Q: What does PET-OMAD-S (machine-learned potential) give for hexagonal HfMoN₂ in P6̄m2 (-3% isotropic strain within the (0001) plane) (remark: without LO-TO splitting)?
A: The highest-frequency Γ mode without LO–TO splitting is 665 cm^-1.

Q: What does PBEsol give for trigonal SrHfCO in P3m1 (remark: without LO-TO splitting)?
A: The highest-frequency Γ mode without LO–TO splitting is 592 cm^-1.

Q: What does PBE+D3(BJ) give for MgB2Br8 in P-3m1 (remark: without LO-TO splitting)?
A: The highest-frequency Γ mode without LO–TO splitting is 632 cm^-1.

Task: estimate the PBE+D3(BJ) result for monoclinic HfPtS₂Se₂ in Pm ([010], [100] shear strain component = +4.5%) (remark: without LO-TO splitting).
Answer: highest-frequency Γ mode without LO–TO splitting 329 cm^-1

Task: estimate the GFN1-xTB (tight binding) result for monoclinic Ga₃Al₃NP₅ in Cm (remark: without LO-TO splitting).
Answer: highest-frequency Γ mode without LO–TO splitting 456 cm^-1

Task: estimate the rigid-ion Morse (force field) result for orthorhombic BaSrZr₂O₆ in Amm2 (remark: doubtful; without LO-TO splitting).
Answer: highest-frequency Γ mode without LO–TO splitting 871 cm^-1

Task: estimate the CHGNet 0.3.0 (machine-learned potential) result for high quartz (silicon(IV) oxide) (remark: without LO-TO splitting).
Answer: highest-frequency Γ mode without LO–TO splitting 1133 cm^-1
Experimentally, SiO2 (P42/mnm) has a highest zone-centre phonon of 966.2 cm⁻¹ (Raman).

Q: What does AM05 give for trigonal WMo₂ in P3̄m1 (remark: without LO-TO splitting)?
A: The highest-frequency Γ mode without LO–TO splitting is 246 cm^-1.

Task: estimate the CHGNet 0.3.0+D3(BJ) (machine-learned potential) result for orthorhombic Al₄P₂AsSb in Pmm2 (under 8 GPa pressure) (remark: doubtful: it relaxed to a cell whose proportions differ from the given one's by over 8%; without LO-TO splitting).
Answer: highest-frequency Γ mode without LO–TO splitting 412 cm^-1

Task: estimate the PBE result for trigonal Na₂LiF₃ in P3̄m1 (remark: without LO-TO splitting).
Answer: highest-frequency Γ mode without LO–TO splitting 475 cm^-1

Q: What does PET-OMAD-S+D3(BJ) (machine-learned potential) give for monoclinic W₄S₃Se₄Te in Cm (remark: without LO-TO splitting)?
A: The highest-frequency Γ mode without LO–TO splitting is 406 cm^-1.

Task: estimate the PBE+D3(BJ) result for 2H-PbI2 in P-3m1 (-1.2% biaxial strain in the (0001) plane) (remark: without LO-TO splitting).
Answer: highest-frequency Γ mode without LO–TO splitting 115 cm^-1
When PbI2 (layered hexagonal, P-3m1) is measured, the highest zone-centre phonon is 94.1 cm⁻¹ (film, 300 K, Raman).